Calculated properties

intermetallic Zn5Cu (space group P4/mmm) | r2SCAN meta-GGA | calculated band gap Eg 0.00 eV
Na2O (space group P42/mnm) | TM (remark: doubtful: it includes the strain energy of another functional's geometry) | ΔHf -1.19 eV/atom; vs measured: Na2O (anti-fluorite, Fm-3m): formation enthalpy = -99.4 kcal/mol (298 K)
Cs3Ag2I (cesium silver iodide) (space group P4/mmm) | MACE-MPA-0+D3(BJ) (machine-learned potential) | bulk modulus B 11 GPa
Mg2PtGaO6 (magnesium platinum gallium oxide) (space group R3) | r2SCAN meta-GGA | volume per atom 10.2 Å3/atom
As2 F2 O6 Zr1 (space group P-3m1) | r2SCAN+D3(BJ) | volume per atom 14.5 Å3/atom
Ba1 O8 Sb2 Si1 (space group C2/m) | BEEF-vdW (remark: doubtful: it includes the strain energy of another functional's geometry) | ΔHf -1.89 eV/atom
In3Ga4AlP8 (indium gallium aluminum phosphide) (space group Pm) | HSE06 hybrid DFT | calculated minimum direct energy gap 1.703 eV | median optical excitation energy 5.171 eV
TlFeF6 (thallium iron fluoride) (space group R-3) | r2SCAN meta-GGA | electron effective mass 1.34 m₀
BaCaTi2O6 (space group Pmm2) | evGW0@r2SCAN | calculated minimum direct energy gap 4.602 eV
intermetallic Ta2IrAl5 (space group C2/m) | HSE06 hybrid DFT | ΔHf -0.33 eV/atom
K2Au2ZrTe4 (potassium gold zirconium telluride) (space group C222) | r2SCAN meta-GGA | volume per atom 32.7 Å3/atom
Mg2AgAlTe4 (magnesium silver aluminum telluride) (space group I-42m) | vdW-DF-cx | bulk modulus B 42 GPa
ScF3 (space group Pm-3m) | MACE-MPA-0 (machine-learned potential) | volume per atom 16.9 Å3/atom; vs measured: volume = 16.15 Å³/atom (300 K, diffraction)
K3NbO4 (potassium niobium oxide) (space group I-42m) | DFT (PBEsol) | electron effective mass 0.64 m₀
MnPd4Cu (space group P-1) | MACE-MPA-0 (machine-learned potential) | volume per atom 14.8 Å3/atom
TaWB (space group P4/mbm) | HSE06 hybrid DFT | bulk modulus B 303 GPa